Within DFT-PBEsol, Ni substituting for Al (site 1 of 2) in AgAl4 (space group I4/m) (1 in 32) is found to have a lattice parameter a of 6.350 angstrom, a lattice parameter c of 4.000 angstrom, an average nearest-neighbor distance at the 12-coordinate dopant site of 2.759 angstrom and an atomic volume change ΔΩ/Ω<sub>0</sub> of -1.515 %.

Cu<sub>2</sub>CdGeSe<sub>4</sub> (copper cadmium germanium selenide) (space group Fmm2) was studied in DFT-r2SCAN, where its lattice parameter a equals 8.171 angstrom, its length of lattice vector b equals 8.169 angstrom, its lattice parameter c equals 11.08 angstrom, its density equals 5.639 g cm⁻³, its average nearest-neighbor distance equals 2.439 angstrom and its mean separation ⟨d⟩ between cadmium and its 4 closest neighbors equals 2.665 angstrom. In experiments on Cu2CdGeSe4 (stannite, I-42m), the density is 5.707 g/cm³ (300 K, X-ray).

Within DFT-HSE06, Cs<sub>5</sub>H<sub>4</sub>Br (space group C2/m) is found to have a lattice parameter a of 15.54 angstrom, a length of lattice vector b of 4.673 angstrom, a lattice parameter c of 11.60 angstrom, a density of 3.378 g cm⁻³, an average nearest-neighbor distance of 3.211 angstrom and an interaxial angle β in the conventional cell of 119.2 deg.

Within DFT-r2SCAN, titanium incorporated on the yttrium sublattice in YPtPdIn (space group P6<sub>3</sub>mc) (site fraction 1/8) is found to have a lattice parameter a of 4.543 angstrom, a lattice parameter c of 8.882 angstrom, an average nearest-neighbor distance at the 8-coordinate dopant site of 2.898 angstrom and an atomic volume change ΔΩ/Ω<sub>0</sub> of -1.647 %.

Potassium incorporated on the barium sublattice in BaLaF<sub>5</sub> (space group C2/c) (site fraction 1/6) was studied in DFT-r2SCAN, where its lattice parameter a equals 4.527 angstrom, its length of lattice vector b equals 16.80 angstrom, its lattice parameter c equals 6.110 angstrom, its average nearest-neighbor distance at the 8-coordinate dopant site equals 2.794 angstrom and its atomic volume change ΔΩ/Ω<sub>0</sub> equals 0.298 %.

Ir<sub>2</sub>Si (space group Pnma) was studied in DFT-r2SCAN, where its lattice parameter a equals 5.281 angstrom, its length of lattice vector b equals 3.985 angstrom and its lattice parameter c equals 7.668 angstrom.

Mg5Rh6Bi (space group Cmmm) was studied in DFT-r2SCAN, where its lattice parameter a equals 4.433 angstrom, its length of lattice vector b equals 13.26 angstrom, its lattice parameter c equals 6.254 angstrom, its density equals 8.562 g cm⁻³, its average nearest-neighbor distance equals 2.679 angstrom and its shortest interatomic distance d<sub>min</sub> equals 2.657 angstrom.

BaInO3 (space group Pm-3m) was studied in DFT-r2SCAN, where its lattice parameter a equals 4.217 angstrom.

Within DFT-r2SCAN, Bi substituting for Al in double perovskite Sr2AlTaO6 (space group Fm-3m) (1 in 4) is found to have a lattice parameter a of 7.945 angstrom, an average nearest-neighbor distance at the 6-coordinate dopant site of 2.214 angstrom and an atomic volume change ΔΩ/Ω<sub>0</sub> of 5.914 %.

Within DFT-HSE06, In<sub>3</sub>Ga<sub>2</sub>As<sub>4</sub>Sb (space group Cm) is found to have a lattice parameter a of 14.10 angstrom, a length of lattice vector b of 4.265 angstrom, a lattice parameter c of 10.42 angstrom, a density of 5.498 g cm⁻³, an average nearest-neighbor distance of 2.536 angstrom and an interaxial angle β in the conventional cell of 119.2 deg.

Within DFT-r2SCAN, copper incorporated on the zinc sublattice in Cd<sub>2</sub>Zn<sub>2</sub>S<sub>3</sub>Se (space group Fmm2) (25% Cu-doped) is found to have a lattice parameter a of 7.953 angstrom, a length of lattice vector b of 8.003 angstrom, a lattice parameter c of 11.46 angstrom, an average nearest-neighbor distance at the 4-coordinate dopant site of 2.333 angstrom and an atomic volume change ΔΩ/Ω<sub>0</sub> of -1.381 %.

Within DFT-r2SCAN, yttrium incorporated on the hafnium sublattice in Hf<sub>2</sub>CSn (space group R-3m) (site fraction 1/14) is found to have a lattice parameter a of 3.372 angstrom, a lattice parameter c of 21.70 angstrom, an average nearest-neighbor distance at the 3-coordinate dopant site of 2.477 angstrom and an atomic volume change ΔΩ/Ω<sub>0</sub> of 1.552 %.

Within DFT-r2SCAN, sulfur incorporated on the oxygen sublattice (site 3 of 6) in BaV<sub>3</sub>O<sub>8</sub> (space group P2<sub>1</sub>/m) (site fraction 1/32) is found to have a lattice parameter a of 7.587 angstrom, a length of lattice vector b of 5.542 angstrom, a lattice parameter c of 8.389 angstrom, an average nearest-neighbor distance at the 2-coordinate dopant site of 2.179 angstrom and an atomic volume change ΔΩ/Ω<sub>0</sub> of 3.571 %.

Within DFT-PBEsol, Pb substituting for Ge in D019 Fe3Ge (space group P63/mmc) (25% Pb) is found to have a lattice parameter a of 5.160 angstrom, a lattice parameter c of 4.196 angstrom, an average nearest-neighbor distance at the 12-coordinate dopant site of 2.632 angstrom and an atomic volume change ΔΩ/Ω<sub>0</sub> of 5.575 %.

Ba2InReO6 (space group Fm-3m) was studied in DFT-PBEsol, where its lattice parameter a equals 8.203 angstrom. Measurements on it find a = 8.258 Å.

Germanium incorporated on the tin sublattice in SnZrCl<sub>6</sub> (space group R-3) (site fraction 1/4) was studied in DFT-HSE06 (remark: doubtful: the cells may differ in a second way, such as a distortion that only some of them made, so their differences needn't come from the stated change), where its lattice parameter a equals 6.766 angstrom, its lattice parameter c equals 18.52 angstrom and its atomic volume change ΔΩ/Ω<sub>0</sub> equals 4.862 %.

Within DFT-r2SCAN, germanium incorporated on the aluminum sublattice (site 1 of 4) in Al<sub>6</sub>As<sub>5</sub>Sb (space group Pmm2) (site fraction 1/12) is found to have a lattice parameter a of 4.106 angstrom, a length of lattice vector b of 12.23 angstrom, a lattice parameter c of 5.740 angstrom, an average nearest-neighbor distance at the 4-coordinate dopant site of 2.565 angstrom and an atomic volume change ΔΩ/Ω<sub>0</sub> of 0.536 %.

Within DFT-PBEsol, Ba<sub>2</sub>Ag<sub>4</sub>Sn<sub>3</sub>Ge (space group P-4m2) is found to have a lattice parameter a of 4.744 angstrom and a lattice parameter c of 11.14 angstrom.

Within DFT-r2SCAN, aluminum incorporated on the lead sublattice in pyrite-type lead(IV) oxide (space group Pa-3) (site fraction 1/16) is found to have a lattice parameter a of 5.319 angstrom, an average nearest-neighbor distance at the 6-coordinate dopant site of 1.957 angstrom and an atomic volume change ΔΩ/Ω<sub>0</sub> of -2.635 %.

Within DFT-r2SCAN, V<sub>6</sub>GaNi (space group Pm-3) is found to have a lattice parameter a of 4.701 angstrom, a density of 6.936 g cm⁻³, an average nearest-neighbor distance of 2.373 angstrom and a mean separation ⟨d⟩ between nickel and its 12 closest neighbors of 2.614 angstrom.

Within DFT-r2SCAN, gallium incorporated on the germanium sublattice (next to 1 Ge and 3 Sn) in Sn<sub>5</sub>Ge<sub>4</sub>Si<sub>3</sub> (space group P3m1) (site fraction 1/12) is found to have a lattice parameter a of 4.203 angstrom, a lattice parameter c of 21.07 angstrom, an average nearest-neighbor distance at the 4-coordinate dopant site of 2.554 angstrom and an atomic volume change ΔΩ/Ω<sub>0</sub> of -0.483 %.

Magnesium incorporated on the vanadium sublattice in corundum-type vanadium(III) oxide (6.25% Mg-doped) was studied in DFT-r2SCAN, where its lattice parameter a equals 4.971 angstrom, its lattice parameter c equals 13.97 angstrom, its average nearest-neighbor distance at the 6-coordinate dopant site equals 2.086 angstrom and its atomic volume change ΔΩ/Ω<sub>0</sub> equals -0.402 %.

Platinum incorporated on the silver sublattice (next to 8 Ag and 4 Sn) in Ag<sub>7</sub>In<sub>2</sub>Ga<sub>2</sub>Sn (space group Cmmm) (site fraction 1/14) was studied in DFT-r2SCAN, where its lattice parameter a equals 5.735 angstrom, its length of lattice vector b equals 6.170 angstrom, its lattice parameter c equals 13.00 angstrom, its average nearest-neighbor distance at the 12-coordinate dopant site equals 2.972 angstrom and its atomic volume change ΔΩ/Ω<sub>0</sub> equals -1.413 %.

Silicon incorporated on the iron sublattice (next to 8 Fe) in D03 Fe<sub>3</sub>Ga (16.7% Si-doped) was studied in DFT-PBEsol, where its lattice parameter a equals 5.588 angstrom, its average nearest-neighbor distance at the 8-coordinate dopant site equals 2.406 angstrom and its atomic volume change ΔΩ/Ω<sub>0</sub> equals -4.082 %.

Gold incorporated on the silver sublattice (site 1 of 2) in Ag<sub>3</sub>PSe<sub>4</sub> (space group I-42m) (site fraction 1/12) was studied in DFT-r2SCAN, where its lattice parameter a equals 5.934 angstrom, its lattice parameter c equals 11.38 angstrom, its average nearest-neighbor distance at the 4-coordinate dopant site equals 2.663 angstrom and its atomic volume change ΔΩ/Ω<sub>0</sub> equals -0.274 %.

Within DFT-r2SCAN, RbIrPoO<sub>6</sub> (space group P312) is found to have a lattice parameter a of 5.429 angstrom, a lattice parameter c of 6.293 angstrom, a density of 6.024 g cm⁻³ and an average nearest-neighbor distance of 2.059 angstrom.

Within DFT-r2SCAN, germanium incorporated on the carbon sublattice in Zr<sub>8</sub>C<sub>3</sub>N<sub>4</sub>O (space group R-3m) (site fraction 1/6) is found to have a lattice parameter a of 6.631 angstrom, a lattice parameter c of 16.23 angstrom, an average nearest-neighbor distance at the 6-coordinate dopant site of 2.497 angstrom and an atomic volume change ΔΩ/Ω<sub>0</sub> of 3.536 %.

Within DFT-r2SCAN, S substituting for N in LaZrNO2 (space group Pnma) (1 in 8) is found to have a lattice parameter a of 5.750 angstrom, a length of lattice vector b of 8.710 angstrom, a lattice parameter c of 5.749 angstrom, an average nearest-neighbor distance at the 4-coordinate dopant site of 2.665 angstrom and an atomic volume change ΔΩ/Ω<sub>0</sub> of 2.233 %.

Chlorine incorporated on the tellurium sublattice in MgPd<sub>5</sub>Te (space group P4/mmm) (site fraction 1/4) was studied in DFT-r2SCAN, where its lattice parameter a equals 4.011 angstrom, its lattice parameter c equals 7.325 angstrom, its average nearest-neighbor distance at the 8-coordinate dopant site equals 2.659 angstrom and its atomic volume change ΔΩ/Ω<sub>0</sub> equals -0.776 %.

Within DFT-r2SCAN, Ga substituting for Si (next to 3 Ge, 3 Mo, 2 Si and 2 Ta) in TaMo3Ge4Si4 (space group Pm) (1 in 8) is found to have a lattice parameter a of 6.265 angstrom, a length of lattice vector b of 3.391 angstrom, a lattice parameter c of 8.625 angstrom, an average nearest-neighbor distance at the 10-coordinate dopant site of 2.763 angstrom and an atomic volume change ΔΩ/Ω<sub>0</sub> of 0.760 %.

Pb<sub>3</sub>TeO<sub>4</sub>I<sub>2</sub> (space group C2) was studied in DFT-r2SCAN, where its lattice parameter a equals 5.748 angstrom, its length of lattice vector b equals 13.82 angstrom and its lattice parameter c equals 5.729 angstrom.

Within DFT-r2SCAN, CaGeO<sub>3</sub> (calcium metagermanate) (space group R-3) is found to have a lattice parameter a of 5.159 angstrom and a lattice parameter c of 15.18 angstrom.